DFT results

Compound & Symmetry & System & measured & Functional & Remark & Result \\
\hline
V_O in amorphous In-Ga-Zn-O (In:Ga:Zn = 10:1:1 at. ratio) & - & - & - & HSE06 + transition-state theory with r2SCAN prefactors & a learned potential made the glass; not checked against measurements & σ_Ea of the defect diffusion coefficient over samples, charge +2, 100 to 400 °C 0.11 eV \\
F2 adsorbed on the hydroxylated α-Al2O3 (0001) surface (15.3 bridging OH nm⁻²) & - & coverage 0.73 per nm², reacted: split into F (on O) and HF (with H from the surface, unbound), 1 F-F bond opened & - & r2SCAN+rVV10 & - & Σq_Bader over the original adsorbate atoms -1.03 e; VL shift upon adsorption 0.75 eV \\
polar orthorhombic (Pca21) ZrO2 with Ca on 3.12% of the cation sites and compensating vacancies on 1.56% of the O sites & - & (001) film at -2% biaxial strain, one quasi-random Zr31CaO63 cell, uniform polarization reversal with the polar and spacer layers swapping roles & - & DFT (LDA) & the same calculation in r2SCAN+rVV10 missed its lab check; real films switch at far lower fields & intrinsic switching field from the maximum slope of the energy path, forward 11.5 MV/cm; theoretical intrinsic coercivity from the steepest slope of the polarization-reversal path, backward 8.3 MV/cm \\
a 2-atom Mn cluster on monolayer WS2 & - & lowest form found, unreacted with the surface & - & rev-vdW-DF2 & the same calculation in r2SCAN+rVV10 missed its lab check; rests on an intact structure that is metastable against reacting with the surface; its magnetic state differs between methods & E_b = [n E_adatom/slab − E_cluster/slab − (n − 1) E_slab]/n 0.43 eV; single-atom removal energy, referenced to an isolated adatom on the surface 0.85 eV; binding energy per atom relative to free atoms (positive = bound) 1.06 eV \\
unimolecular decomposition RuI2(CO)3⁻ → I + RuI(CO)3⁻ in vacuum & - & - & - & ωB97M-V//ωB97X-D3(BJ) & not checked against measurements & dissociation energy at 0 K 2.10 eV \\
amorphous In-Ga-Zn oxide (In:Ga:Zn = 1:2:1) & - & Ga atom (neighbours O at 1.84, 1.85 and 1.92 Å; H at 1.58 Å; nearest metal Zn at 3.00 Å; 1.58 Å from the defect) at interstitial H (charge -1; as H on metal; nearest metals Ga at 1.6 Å, Zn at 2.1 Å, Ga at 2.7 Å, Ga at 3.1 Å and Ga at 3.2 Å) & - & HSE06 ΔSCF on r2SCAN geometries & not checked against measurements; a learned potential made the glass; usually not the lowest form at this charge; includes a lasting rearrangement of the glass; without the cell's charged background, about 0.2 eV higher per unit of positive charge & Ga 2p binding energy relative to the average for gallium in the defect-free film -0.67 eV \\
one added water molecule (whole or as two hydroxyls) in amorphous InGaZnO4 of low density (4.75 g/cm³) & - & at a site beside a void where it rests at charge 0 as two hydroxyls, with O bonded to Zn at 2.03 Å, Zn at 2.07 Å, In at 2.20 Å, and O bonded to Zn at 1.95 Å, In at 2.19 Å & - & HISS & a learned potential made the glass; not checked against measurements, and a related check on crystals missed; one site in one model; includes a lasting rearrangement of the glass & reaction energy for dissociation of the molecule into two hydroxyls -0.24 eV \\
amorphous HfO2 film surface with an areal OH density of 6.7/nm² & - & HfCl4 adsorbed on a full inhibitor layer of CF3COOH (bound by CF3COOH + OH* → C2O2F3* + H2O; 4.2 per nm²), less one molecule per cell,, 1.19 nm² surface unit cell & - & transition-state theory on ωB97M-V//r2SCAN+rVV10 & not checked against measurements; one patch of a glass that a learned potential made; with estimated vibrations & Arrhenius activation energy for molecular desorption (250 °C) 0.87 eV; log10 of the rate coefficient for molecular desorption in s⁻¹ at 150 °C 7.9; log10 of the rate coefficient for molecular desorption in s⁻¹ at 250 °C 9.8; log10 of the rate coefficient for molecular desorption in s⁻¹ at 350 °C 11.2 \\
electron-induced heterolysis C4H2 → CHCC⁺ + CH⁻ in the gas phase & - & parent molecule: butadiyne & - & ωB97M-V//ωB97X-D3(BJ) & not checked against measurements & thermochemical threshold E_th(0 K) 16.58 eV \\
GaAs & P63mc, hexagonal & intrinsic I_2 fault on the (0001) plane, with a periodicity of 53 Å & - & DFT-r2SCAN & not checked against measurements & calculated band gap of the perfect crystal 0.964 eV \\
gas-phase dissociative electron attachment e⁻ + Sn(iPr)(NMe2)2 → Sn(NMe2)2⁻ + iPr & - & - & - & PBE0-D3(BJ)//ωB97X-D3(BJ) & not checked against measurements & thermochemical threshold E_th(0 K) 0.13 eV \\
Zn on Ta's site in amorphous Ta2N & - & mean over sites & - & PBEsol on r2SCAN geometries & not checked against measurements; a learned potential made the glass; some hops end in hardly any well; only 1 site gave a value; sites were chosen for an easy hop of the host's atom & barrier to jump into a neighbouring Ta vacancy 0.37 eV; vacancy-mechanism activation energy referenced to Ta self-diffusion, ΔE_m − E_b with E_b positive for attraction -0.57 eV \\
hydroxylated monoclinic ZrO2(-111) facet bearing 4.5 bridging OH groups per square nanometer & - & reaction O-H* + Mo(NtBu)2(NMe2)2 → O-Mo(NtBu)(NHtBu)(NMe2)2* (Mo(NtBu)2(NMe2)2 = bis(tert-butylimido)bis(dimethylamido)molybdenum), 1.33 nm² surface unit cell & - & rev-vdW-DF2//r2SCAN+rVV10 & r2SCAN+rVV10 missed its lab check on barriers & apparent barrier (transition state vs. separated reactants) -1.39 eV \\
amorphous mixed oxide of indium, gallium and zinc in the atomic proportions 3:2:1 & - & 13 O atoms (those within 4 Å of the defect) at an O vacancy (charge +2; the missing O was bonded to 4 In; nearest metals In at 2.4 Å, In at 2.6 Å, In at 2.6 Å, In at 2.7 Å and Ga at 3.8 Å) & - & DFT-r2SCAN & not checked against measurements; a learned potential made the glass; without the cell's charged background, about 0.2 eV higher per unit of positive charge & average initial-state O 1s core-level binding energy shift relative to the same atoms in the defect-free structure 0.15 eV \\
adsorbed Ti(NH2)Br on N/Ti-terminated TiN(100) & - & - & - & rev-vdW-DF2 & - & N–H bond distance in the adsorbate 1.02 angstrom \\
(110)-oriented germanium in which every top surface atom carries one H atom & - & etch step (*Ge)(*GeH)2GeH + HBr(g) → (*Ge)(*GeH)GeHBr + *GeH2 (HBr breaking the Ge-Ge chain bond), 1.36 nm² supercell & - & transition-state theory on RPBE//r2SCAN+rVV10 & r2SCAN+rVV10 missed its lab check on barriers & log10(r/s⁻¹) for barrier crossing per vacant site from the gas at 1 Torr and 25 °C -26.5; log10(r/s⁻¹) for barrier crossing per vacant site from the gas at 1 Torr and 250 °C -13.7; log10(r/s⁻¹) for barrier crossing per vacant site from the gas at 1 Torr and 600 °C -6.8 \\
gas-phase reaction CH2CHCHCCCH2 → CH2CHCCCCH + H2 & - & - & - & transition-state theory on CCSD(T)//PBE0-D3(BJ) with Lindemann falloff & the same calculation in ωB97M-V missed its lab check on main-group rates & log10 k(T, p) in s⁻¹ for T = 300 °C, p = 100 Pa, bath gas N2 -17.7 \\
wurtzite GaN & P63mc, hexagonal & substitutional magnesium on the gallium site adjacent to a hydrogen interstitial defect (Mg_Ga–H_i), ground-state structure at each charge state q & - & DFT-HSE06 & not checked against measurements & V_rel (q = 0) 5.8 Å^3; formation energy sensitivity to equibiaxial tensile strain in the (001) plane for the defect with charge 0, ∂E_form/∂ε -102 meV/%; lowest slope of formation energy vs. tensile strain among defect orientations, uniaxial stress along [100], charge 0 -64 meV/%; strain derivative of the defect formation energy for uniaxial stress along [100] (tensile strain positive), charge state 0, maximum over defect orientations -20 meV/% \\
initially bare Ir(111), after adsorbing 11.8 H per nm² & - & 0.76 nm² cell & - & r2SCAN+rVV10 & from a provisional projection & ICOHP(H-Ir), mean for added H bonded to 1 Ir -3.71 eV; ICOBI-derived mean bond order of H–Ir bonds formed by added H having 1 Ir in the first coordination shell 0.62 \\
isolated He⁰–Sc⁰ atom pair & - & most stable electronic state found, E = 0 for the dissociated atoms & - & scalar-relativistic ωB97M-V & not checked against measurements & interaction energy at a separation of 0.05 Å 8562.9 eV; interaction energy at a separation of 0.07 Å 5458.8 eV; interaction energy at a separation of 0.1 Å 3252.6 eV; interaction energy at a separation of 0.125 Å 2303.0 eV; interaction energy at a separation of 0.15 Å 1717.9 eV; interaction energy at a separation of 0.2 Å 1057.7 eV \\
β-TiCl3 & P63/mcm & - & TiCl3 (R-3): formation enthalpy = -711.3 kJ/mol, or -1.843 eV/atom (powder, 298.15 K, heats of solution in aqueous hydrofluoric acid) & RPBE//rev-vdW-DF2 & not checked against measurements; has imaginary modes; open d shells are described poorly without a U & formation energy from the elements -1.54 eV per atom \\
Nb4N3 & I4/mmm, tetragonal & cobalt diffusing by the vacancy mechanism, Nb sublattice, paired with V_Nb, rich limits at the elemental references or the onset of spontaneous vacancy formation, other compounds not considered & - & PBEsol on r2SCAN geometries & the same calculation in r2SCAN missed its lab check; a lower path may be missing; diffusion in real samples may be far faster & activation energy for diffusion including vacancy formation in the niobium-rich limit 4.98 eV; activation energy for diffusion including vacancy formation in the nitrogen-rich limit 2.95 eV \\
SiCl2N(C(CH3)(NCH3))(CH3) adsorbed on Ni-terminated δ-Ni2Si(100) (axes b < a < c) & - & - & - & rev-vdW-DF2 & - & N–Si bond distance in the adsorbate 1.78 angstrom; longest Si–Cl bond in the adsorbed species 2.24 angstrom \\
amorphous mixed oxide of indium, gallium and zinc in the atomic proportions 5:1:6 & - & O atom (bonded to 3 In; 2.93 Å from the defect) at interstitial H (charge -1; as H on metal; nearest metals In at 1.9 Å, Zn at 1.9 Å, Zn at 3.0 Å, In at 3.1 Å and In at 3.3 Å) & - & DFT-r2SCAN & not checked against measurements; a learned potential made the glass; usually not the lowest form at this charge; without the cell's charged background, about 0.2 eV higher per unit of positive charge; with the core hole its sign may differ & O 1s BE shift (initial state only) vs. mean O BE of the defect-free film -0.15 eV; initial-state chemical shift of the O 1s XPS binding energy from the same atom's defect-free value -0.10 eV \\